Computed values

* CuPt-ordered InGaSb2 (space group R3m), (11-20) surface, 11.4 Å film: PBE+D3 (remark: doubtful: it includes the strain energy of another functional's geometry) E_surf 0.52 J/m²
* orthorhombic MgZnGeO4 (space group Imma, #74), neutral germanium monovacancy, calculated in a cell of 28 atoms: GGA-PBEsol mean outward displacement of first-shell atoms from the defect site 0.276 Å, maximum change in position of a host atom 0.308 Å
* trigonal PtNi2 (space group P-3m1, #164), (10-11) surface plane, 8.5 Å thick film: GGA-PBEsol mean nearest-neighbor separation 2.418 Å, slab thickness between the outermost nuclei 7.107 Å, minimum nearest-neighbour distance 2.344 Å
* trigonal ZrTi2C3 (space group P-3m1, #164): optB86b-vdW density of states N(E) averaged over approximately EF ± 0.4 eV 0.164 states/eV per atom
* rhombohedral Sc4Zr2TiO12 (space group R-3, #148): GGA-PBE E_form -3.34 eV per atom
* FeB-type MnB (space group Pnma, #62), (001) surface plane, 6.1 Å thick film: LDA electron work function 5.09 eV
* LaYP2O8 (space group I-4m2), Ge substituting for P (site 1 of 2), 25% Ge: HSE calculated largest energy gap near the Fermi level 6.249 eV, calculated occupied-unoccupied gap 0.000 eV, total magnetization of the cell 1 μB, maximum site-projected spin moment 0.167 μB
* orthorhombic SiPBr (space group Ima2, #46), tellurium substituting for bromine, 1/10 substitution: PBE+D3(BJ) total magnetization of the cell 1 μB, maximum site-projected spin moment 0.176 μB
* hexagonal La2TiMoN4 (space group P-6m2, #187), carbon substituting for nitrogen (next to 3 La, 1 N and 3 Ti), 1/16 substitution: GGA-PBEsol a-axis lattice constant 3.164 Å, c-axis lattice parameter 11.68 Å, average bond length at the dopant site (7 nearest neighbors) 2.322 Å, relative change in mean atomic volume 0.637 %
* triclinic WTi5C6 (space group P-1, #2), boron substituting for carbon (next to 4 Ti and 2 W), 1/18 substitution: r²SCAN (remark: doubtful: it includes the strain energy of another functional's geometry) substitution energy 0.51 eV
* Pt2Mo-type VNi2 (space group Immm, #71), (001) surface plane, 3.8 Å thick film: GGA-PBEsol mean nearest-neighbor separation 2.495 Å, slab thickness between the outermost nuclei 2.527 Å, minimum nearest-neighbour distance 2.495 Å
* simple cubic Ge, (111) surface plane, 7.7 Å thick film: GGA-PBE electron work function 4.50 eV [experimental value: Ge (Fd-3m): work function 4.8 eV (single crystal, (111) face, 300 K, cleaved surface, photoelectric)]
* monoclinic Y2Si2O7 (space group P21/m, #11), zirconium substituting for yttrium, 1/8 substitution: r²SCAN total magnetization of the cell 1 μB
* orthorhombic ScGaN2 (space group Pmc21, #26): GGA-PBE calculated E_gap 2.55 eV
* FeSe, (10-10) film, about 10 Å thick, with S for the outermost Se: GGA-PBEsol electron work function 5.19 eV
* tetragonal SrBiS2F (space group P4/nmm, #129), atomically thin sheet, 2L: optB88-vdW (remark: doubtful: the k-points may have missed a band edge, or a crossing of bands) calculated minimum direct band gap 0.794 eV [experimental value: SrBiS2F (P4/nmm): optical gap 1.07 eV (at an unstated temperature, by optical absorption, on a powder)]